Computed values

Meep, on r2SCAN predicts that Ni4Be2Si (#139) has a wire-grid polarizer extinction ratio at 365 nm of 20.1 dB and a wire-grid polarizer transmittance at 365 nm of 64 %.
r2SCAN, from the Fermi surface gives TaWC2 (#123) an average plasma frequency ωp of 8.61 eV.
PBEsol gives CdGa2O4 (#160) a theoretical bandgap energy of 0.42 eV. As measured, CdGa2O4 (Fd-3m) has a band gap of 3.5 eV (powder, diffuse reflectance).
r2SCAN+U gives BeWO4 (#141) (temperature: 300, grain: 20) a r2SCAN+U Boltzmann-transport lattice thermal conductivity κl along the highest-κ direction at 300 K of 24.20 W/m-K, an average lattice thermal conductivity of the isotopically pure crystal at 300 K (BTE, r2SCAN+U) of 23.02 W/m-K, a four-phonon contribution to the total scattering rate of heat-carrying phonons at 300 K (BTE, r2SCAN+U) of 2.0 %, a mean free path at which the normalized cumulative κph reaches 0.5 at 300 K in r²SCAN+U BTE calculations of 90.4 nm, a lattice thermal conductivity along the a axis at 300 K from the Boltzmann transport equation with r2SCAN+U of 24.20 W/m-K and a b-axis lattice thermal conductivity κl at T = 300 K from Boltzmann transport theory at the r²SCAN+U level of 24.20 W/m-K.
an independent-particle absorption spectrum (r2SCAN+rVV10, shifted to HSE06's gap) predicts that AgScP2Se6 (#163) has an independent-particle birefringence Δn in the long-wavelength limit of 0.355, a variation of the optical absorption onset with polarisation of 0.03 eV, a long-wavelength refractive index (IPA) of 2.75, a high-frequency dielectric constant ε∞ in the independent-particle approximation of 7.56 and a theoretical absorption onset relative to the band gap of 0.11 eV.
r2SCAN+rVV10 predicts that NaCd2AlTe4 (#31) (remark: without LO-TO splitting) has a highest-frequency Γ mode without LO–TO splitting of 323 cm^-1.
r²SCAN predicts that the (01-18) surface of PbSnS2 (R-3m) (remark: perhaps lowered by a distortion) has a surface energy per unit area of 0.14 J/m².
HSE06 gives CaNb2O6 (#60) a κ_lat (a axis, 300 K, HSE06 BTE) of 2.93 W/m-K, a κph,b (300 K, HSE06 BTE) of 2.86 W/m-K, a component of the lattice thermal conductivity tensor along c at 300 K (DFT-HSE06, BTE) of 5.58 W/m-K, a Λ at κ_cum/κL = 0.5 (HSE06 phonon BTE, 300 K) of 18.3 nm, an isotropic average of κl at 300 K in the absence of isotopic disorder (HSE06 Boltzmann transport calculation) of 3.82 W/m-K and a 4-phonon scattering normalised by total scattering for heat-transporting modes at 300 K (phonon Boltzmann equation, HSE06 hybrid DFT) of 6.7 %.
r²SCAN gives Zn5SeS4 (#82) a bulk modulus B0 of 76 GPa.
vdW-DF-cx predicts that Na2PdTeSe (Imm2) has a density ρ of 4.82 g/cm^3 and an energy above the convex hull of competing phases of 76 meV per atom.
r2SCAN+rVV10 gives LiBeSb (#216) a volume per atom of 16.8 Å³/atom. Measurements on LiBeSb (P63mc) find a volume of 16.78 Å³/atom (diffraction).
HSE06 gives HfTiO4 (#4) a theoretical smallest direct gap of 4.39 eV.
r²SCAN gives the (101) surface of CeV4O12 (#60) an E_vac − E_VBM of 8.62 eV.
r2SCAN+U predicts that RhWO4 (#65) (temperature: 300) (remark: without scattering by spins) has a r2SCAN+U Boltzmann-transport lattice thermal conductivity κl along the highest-κ direction at 300 K of 74.57 W/m-K, an average lattice thermal conductivity of the isotopically pure crystal at 300 K (BTE, r2SCAN+U) of 42.19 W/m-K, a lattice thermal conductivity along the a axis at 300 K from the Boltzmann transport equation with r2SCAN+U of 22.47 W/m-K, a b-axis lattice thermal conductivity κl at T = 300 K from Boltzmann transport theory at the r²SCAN+U level of 28.28 W/m-K and a κph ∥ c (300 K, BTE, r2SCAN with Hubbard U) of 74.57 W/m-K.
r²SCAN predicts that TiWB2 (#38) has a total magnetic moment per atom of 0.00 μB/atom.
r2SCAN+rVV10 gives ZrTaAsS (#156) a modulus of elasticity in shear of 100 GPa and an E-modulus of 250 GPa.
G₀W₀@r2SCAN predicts that Cu2Si (#194) has an inelastic lifetime τ of 2 eV electrons in the G0W0 approximation of 10.0 fs, an electron IMFP at 2 eV (G0W0) of 9.7 nm, an electron IMFP at 5 eV (G0W0) of 3.0 nm, a G0W0 hole lifetime at 2 eV of 15.8 fs and a hole IMFP at 2 eV (G0W0) of 10.3 nm.
r²SCAN predicts that CuAu2TaTe4 (#112) has a maximum directional lattice thermal conductivity at 300 K from the Boltzmann transport equation with r2SCAN of 1.96 W/m-K.
r²SCAN gives the (112) surface of BaLa2S2F4 (I4/mmm) a surface energy per unit area of 0.58 J/m².
Meep, on r2SCAN with the gap of HSE06 predicts that CuAlSi2As4 (#82) has a wire-grid polarizer extinction ratio at 365 nm of 36.1 dB and a wire-grid polarizer transmittance at 365 nm of 62 %.
HSE06 predicts that spinel MgMn2O4 (#141) has a highest Γ-point phonon frequency without LO–TO splitting (HSE06) of 692 cm^-1, a band strength A of the most intense infrared absorption with the HSE06 hybrid functional of 2562 km/mol per formula unit, a volume-normalized sum of all IR mode intensities calculated with HSE06 of 64.08 km/mol per Å³, a relative contribution of the most intense peak to the total infrared intensity at the HSE06 level of 53 % and a wavenumber of the most intense infrared band calculated with HSE06 of 497 cm^-1.
HSE06 predicts that Pb3MoO6 (#15) has an energy above the convex hull of competing phases of 35 meV per atom.
r²SCAN gives the (001) surface of LaIr2BeSi (#107) a surface energy per unit area of 1.35 J/m².
PBEsol, with independent particles predicts that Os2TaGa (Fm-3m) (gap: HSE06) has a thickness giving an optical density (OD) of 3 at a wavelength of 193 nm of 36 nm, a refractive index n of the film at 193 nm of 1.77 and an extinction coefficient k of the film at 193 nm of 2.89.
HSE06 predicts that GeSi (#164) has a volume per atom of 21.4 Å³/atom.
r2SCAN+rVV10 gives Ca2LaY5Te8 (#123) a total magnetic moment per atom of 0.00 μB/atom.
r2SCAN+rVV10 predicts that Ta6Bi2O (P-4m2) has a modulus of elasticity in shear of 55 GPa and an E-modulus of 150 GPa.
r²SCAN predicts that Cs11BaYZr5As12 (#1) has a ΔHf of -0.94 eV per atom.
r2SCAN+rVV10 gives WB2S4 (R-3m) a modulus of elasticity in shear of 46 GPa and an E-modulus of 110 GPa.
r²SCAN gives Ni3P (#165) a density ρ of 8.09 g/cm^3, an energy above the convex hull of competing phases of 9 meV per atom, a cohesive energy Ec of 4.76 eV per atom and a Fermi-level density of states of 0.42 per eV per atom. In the lab, Ni3P (Fe3P type, I-4) shows a density of 7.7 g/cm³ (298 K).
r²SCAN predicts that SrCa(O2)2 (#5) has a modulus of elasticity in shear of 39 GPa and an E-modulus of 102 GPa.
HSE06 predicts that zinc-blende GaN (F-43m) has a total magnetic moment per atom of 0.00 μB/atom.